Computed values

At the Stillinger-Weber (force field) level, Zn3CdSSe2Te in Ima2 shows a shear modulus (Hill average) of 32.85 GPa, a Young's modulus (Hill average) of 85.51 GPa, a highest zone-centre vibration of the computed cell of 408.6 cm⁻¹, an energy of mixing from Cd4SSe2Te and Zn4SSe2Te in the Amm2 structure of 11.39 meV/atom, a Poisson's ratio (Hill average) of 0.302 and a longitudinal speed of sound in a polycrystal of 4.684 km/s. According to PET-OMAD-S (machine-learned potential), MoW3Pt4 in Fmm2 has a shear modulus (Hill average) of 145.9 GPa, a Young's modulus (Hill average) of 377.0 GPa, a highest zone-centre vibration of the computed cell of 210.9 cm⁻¹, an energy of mixing from MoPt and WPt in the Pmma structure of -1.542 meV/atom, a Poisson's ratio (Hill average) of 0.292 and a longitudinal speed of sound in a polycrystal of 5.014 km/s. At the MACE-MPA-0 (machine-learned potential) level, Cu2NiCo4 in R3m shows a shear modulus (Hill average) of 88.22 GPa, a Young's modulus (Hill average) of 228.7 GPa, an elastic constant C11 of 343.0 GPa, an elastic constant C12 of 140.9 GPa, an elastic constant C13 of 94.13 GPa and an elastic constant C33 of 339.0 GPa. According to PBEsol, FrLi2P in Pmmn has a shear modulus (Hill average) of 12.70 GPa, a Young's modulus (Hill average) of 31.90 GPa, a highest zone-centre vibration of the computed cell of 465.2 cm⁻¹, a Poisson's ratio (Hill average) of 0.256, a longitudinal speed of sound in a polycrystal of 2.939 km/s and a transverse speed of sound in a polycrystal of 1.683 km/s. According to r2SCAN, TlAlAu2Ti2 in P-4m2 has a shear modulus (Hill average) of 47.67 GPa, a Young's modulus (Hill average) of 126.4 GPa, an energy of mixing from TiAuAl and TiAuTl in the F-43m structure of -4.908 meV/atom, a Poisson's ratio (Hill average) of 0.326, a longitudinal speed of sound in a polycrystal of 4.295 km/s and a transverse speed of sound in a polycrystal of 2.183 km/s. At the PET-OMAD-S (machine-learned potential) level, Al5CuRu4 in P4/mmm shows a shear modulus (Hill average) of 94.78 GPa, a Young's modulus (Hill average) of 242.5 GPa, an elastic constant C11 of 276.5 GPa, an elastic constant C12 of 143.0 GPa, an elastic constant C13 of 130.0 GPa and an elastic constant C33 of 289.3 GPa. According to PET-MAD-S 1.6 (machine-learned potential), CsRbAuP in Ama2 has a shear modulus (Hill average) of 7.50 GPa, a Young's modulus (Hill average) of 19.98 GPa, a Poisson's ratio (Hill average) of 0.332, a longitudinal speed of sound in a polycrystal of 2.315 km/s, a transverse speed of sound in a polycrystal of 1.161 km/s and an elastic Debye temperature of 120.5 K. At the LDA level, AuK2Rb2Br2Cl in P2/m shows a shear modulus (Hill average) of 8.65 GPa, a Young's modulus (Hill average) of 22.90 GPa, an energy of mixing from Rb4AuBr2Cl and K4AuBr2Cl in the P2/m structure of 5.634 meV/atom, a Poisson's ratio (Hill average) of 0.324, a longitudinal speed of sound in a polycrystal of 2.901 km/s and a transverse speed of sound in a polycrystal of 1.482 km/s. According to PET-OMat-S (machine-learned potential), Pt9Pd3Nb4 in Cm has a shear modulus (Hill average) of 89.67 GPa, a Young's modulus (Hill average) of 238.3 GPa, a highest zone-centre vibration of the computed cell of 200.8 cm⁻¹, an energy of mixing from NbPt3 and NbPd3 in the Pmmn structure of -13.56 meV/atom, a Poisson's ratio (Hill average) of 0.329 and a longitudinal speed of sound in a polycrystal of 4.688 km/s. According to SevenNet-0+D3(BJ) (machine-learned potential), Sn2CaO3 in Pnma has a shear modulus (Hill average) of 12.29 GPa, a Young's modulus (Hill average) of 31.07 GPa and a Poisson's ratio (Hill average) of 0.264. At the PET-OMat-S (machine-learned potential) level, Al8Cu2Ni2WRu3 in Fmmm shows a shear modulus (Hill average) of 62.73 GPa, a Young's modulus (Hill average) of 166.0 GPa, a highest zone-centre vibration of the computed cell of 358.1 cm⁻¹, a Poisson's ratio (Hill average) of 0.323, a longitudinal speed of sound in a polycrystal of 5.727 km/s and a transverse speed of sound in a polycrystal of 2.929 km/s. According to r2SCAN, Ga3AlAu3CuZr4 in R3m has a shear modulus (Hill average) of 57.93 GPa, a Young's modulus (Hill average) of 150.7 GPa, an energy of mixing from Zr4Au4AlGa3 and Zr4Cu4AlGa3 in the P-43m structure of 9.513 meV/atom, a Poisson's ratio (Hill average) of 0.300, a longitudinal speed of sound in a polycrystal of 4.818 km/s and a transverse speed of sound in a polycrystal of 2.574 km/s. According to PET-OMat-S (machine-learned potential), Ni4CoFe3 in R3m has a shear modulus (Hill average) of 58.02 GPa, a Young's modulus (Hill average) of 120.1 GPa, an elastic constant C11 of 194.7 GPa, an elastic constant C12 of 23.58 GPa, an elastic constant C13 of -51.61 GPa and an elastic constant C33 of 170.1 GPa. At the PET-OMat-S (machine-learned potential) level, NbTaTi2C2 in P3m1 shows a shear modulus (Hill average) of 64.01 GPa, a Young's modulus (Hill average) of 170.8 GPa, an elastic constant C11 of 357.5 GPa, an elastic constant C12 of 94.02 GPa, an elastic constant C13 of 80.86 GPa and an elastic constant C33 of 324.1 GPa. At the PET-OMat-S (machine-learned potential) level, Sc2CdMg3Li2Te8 in C2 shows a shear modulus (Hill average) of 5.34 GPa, a Young's modulus (Hill average) of 14.98 GPa, a highest zone-centre vibration of the computed cell of 276.9 cm⁻¹, an energy of mixing from LiCd2ScTe4 and LiMg2ScTe4 in the I-42m structure of 0.180 meV/atom, a Poisson's ratio (Hill average) of 0.402 and a longitudinal speed of sound in a polycrystal of 2.879 km/s. At the MACE-MPA-0 (machine-learned potential) level, Co4Sb4TeS3 in P1 shows a shear modulus (Hill average) of 59.27 GPa, a Young's modulus (Hill average) of 149.3 GPa, a highest zone-centre vibration of the computed cell of 329.5 cm⁻¹, an energy of mixing from CoSbS and CoSbTe in the P21/c structure of 47.51 meV/atom, a Poisson's ratio (Hill average) of 0.259 and a longitudinal speed of sound in a polycrystal of 4.989 km/s. At the PET-OMat-S (machine-learned potential) level, FeCoGaSi in F-43m shows a shear modulus (Hill average) of 84.15 GPa, a Young's modulus (Hill average) of 221.3 GPa, an elastic constant C11 of 292.8 GPa, an elastic constant C12 of 153.0 GPa, an elastic constant C44 of 95.25 GPa and a Poisson's ratio (Hill average) of 0.315. According to PET-OMat-S (machine-learned potential), HgZn4S3Te2 in Cm has a shear modulus (Hill average) of 23.75 GPa, a Young's modulus (Hill average) of 61.84 GPa, a Poisson's ratio (Hill average) of 0.302, a longitudinal speed of sound in a polycrystal of 3.925 km/s, a transverse speed of sound in a polycrystal of 2.090 km/s and an elastic Debye temperature of 238.3 K. At the MACE-MPA-0 (machine-learned potential) level, ZnCaSiGeN4 in I-4 shows a shear modulus (Hill average) of 65.46 GPa, a Young's modulus (Hill average) of 171.6 GPa, an elastic constant C11 of 267.9 GPa, an elastic constant C12 of 88.86 GPa, an elastic constant C13 of 132.3 GPa and an elastic constant C33 of 152.9 GPa. At the PET-OMAD-S (machine-learned potential) level, InCuRhZr in F-43m shows a shear modulus (Hill average) of 38.49 GPa, a Young's modulus (Hill average) of 106.3 GPa, an elastic constant C11 of 173.4 GPa, an elastic constant C12 of 136.6 GPa, an elastic constant C44 of 62.72 GPa and a Poisson's ratio (Hill average) of 0.381. According to PET-OMat-S (machine-learned potential), Fe4EuCaSi4 in Cmmm has a shear modulus (Hill average) of 60.20 GPa, a Young's modulus (Hill average) of 148.5 GPa, a highest zone-centre vibration of the computed cell of 399.1 cm⁻¹, an energy of mixing from CaFe2Si2 and EuFe2Si2 in the I4/mmm structure of 0.611 meV/atom, a Poisson's ratio (Hill average) of 0.233 and a longitudinal speed of sound in a polycrystal of 5.553 km/s. At the BLYP level, NaRb2P in P63/mmc shows a shear modulus (Hill average) of 6.85 GPa, a Young's modulus (Hill average) of 17.48 GPa, an elastic constant C11 of 27.62 GPa, an elastic constant C12 of 11.14 GPa and an elastic constant C13 of 10.15 GPa. According to PET-MAD-S 1.6 (machine-learned potential), Ga2Mo2C in P63/mmc has a shear modulus (Hill average) of 73.18 GPa, a Young's modulus (Hill average) of 190.1 GPa, an elastic constant C11 of 229.7 GPa, an elastic constant C12 of 96.00 GPa, an elastic constant C13 of 112.3 GPa and an elastic constant C33 of 348.8 GPa. At the rev-vdW-DF2 level, GaN in P-6m2 shows a shear modulus (Hill average) of 43.49 GPa, a Young's modulus (Hill average) of 112.1 GPa, an elastic constant C11 of 395.2 GPa, an elastic constant C12 of 211.6 GPa, an elastic constant C13 of 19.90 GPa and an elastic constant C33 of 30.18 GPa. As measured, GaN (P63mc) has a shear modulus of 123 GPa (isotropic average of measured elastic constants) and a Young's modulus of 295 GPa (nanoindentation).